First-principles data

Fe3Al2Si3O12 (Ia-3d); vdW-DF3-opt2; E_f: -2.4 eV atom⁻¹ [measured: formation enthalpy -5267 kJ/mol (almandine, 298 K)]
cristobalite-type boron phosphate, at the r2SCAN geometry; HSE06; theoretical smallest direct gap: 9.75 eV
forsterite (magnesium orthosilicate); HSE06; E_f: -2.9 eV atom⁻¹ [measured: formation enthalpy -2174 kJ/mol (298 K)]
Pb2NbO2(SeO3)2Cl (P21); rev-vdW-DF2; E_f: -1.5 eV atom⁻¹
magnesite (magnesium carbonate); optB86b-vdW; theoretical electronic band gap: 5.0 eV
Fe2SiO4 (Pnma); revPBE; E_f: -1.5 eV atom⁻¹ [measured: formation enthalpy -1479.9 kJ/mol (fayalite, 298 K)]
cubic rubidium borohydride (F-43m); BLYP; cell volume per atom: 15 Å3/atom
B2 cesium chloride; PBEsol; compressional wave velocity v_p: 2.82 km s⁻¹; transverse sound velocity v_t: 1.61 km s⁻¹; T_D: 165 K [measured: longitudinal speed of sound 2.82 km/s (CsCl type, 286 K, Hill average from single-crystal constants, ultrasonic pulse), transverse speed of sound 1.576 km/s (CsCl type, 293 K, Hill average from single-crystal constants, ultrasonic pulse), Debye temperature 175 K]
strontium lithium nitridoaluminate (P-1), at the r2SCAN geometry; G₀W₀@r2SCAN, plus r2SCAN's shift by spin-orbit coupling; theoretical electronic band gap: 4.8 eV [measured: optical gap 4.7 eV]
rock-salt europium telluride (Fm-3m); RPBE (remark: the same as its TO mode, since it is a metal in this method); LO phonon frequency at Γ: 97.7 cm⁻¹ [measured: EuTe (phase not stated): zone-centre LO phonon 145 cm⁻¹ (1.8 K, resonant Raman scattering)]
vuorelainenite (MnV2O4); PBE0; a: 8.510 Å [measured: a = 8.522 Å (cubic spinel, 298 K)]
Ag2MoI4O14 (C2/c); r2SCAN; cohesive energy: 3.30 eV atom⁻¹
Tl2CeP2S7 (P21/c); HSE06; spin contribution to the Ce magnetic moment: 0.98 Bohr magnetons
K2AgVS4 (Fddd); revPBE; a: 5.896 Å; b lattice parameter: 13.674 Å; unit cell dimension c: 23.559 Å [measured: a = 5.807, b = 12.939, c = 22.296 Å (diffraction, on the paper's own axes)]
Ce2O3 (P-3m1); BLYP; spin contribution to the Ce magnetic moment: 0.86 Bohr magnetons
CsCl-type cesium iodide; vdW-DF-cx; E_f: -1.6 eV atom⁻¹ [measured: formation enthalpy -336.7 kJ/mol, or -1.745 eV/atom (B2, 298 K)]
ScNi (Pm-3m); PBE; E_f: -0.5 eV atom⁻¹ [measured: formation enthalpy -89.3 kJ/mol (give or take 0.024, by direct synthesis calorimetry)]
beryllium telluride (F-43m); PBEsol; electronic contribution to the dielectric constant: 7.53 [measured: electronic permittivity 7 (zinc blende, 298 K, infrared reflection)]
delafossite palladium cobaltate (R-3m); PBE; single-crystal elastic constant C33: 504 GPa; single-crystal elastic constant C44: 58.4 GPa; single-crystal elastic constant C66: 94.3 GPa
defect chalcopyrite CdIn2Te4 (I-4); r2SCAN; cohesive energy: 2.65 eV atom⁻¹
C12A7 (I-4); B3LYP; a: 12.076 Å; unit cell dimension c: 11.972 Å
Ta2AlC MAX phase; OFR2; single-crystal elastic constant C33: 344 GPa; single-crystal elastic constant C44: 159 GPa; single-crystal elastic constant C66: 110 GPa
demicheleite-(I) (BiSI) (Pnma); SCAN; theoretical electronic band gap: 2.0 eV [measured: band gap 1.51 eV (powder, diffuse reflectance)]
vacancy-ordered double perovskite rubidium hexabromostannate; vdW-DF2; a: 10.957 Å [measured: a = 10.6 Å (J1_1 (K2PtCl6 type), diffraction)]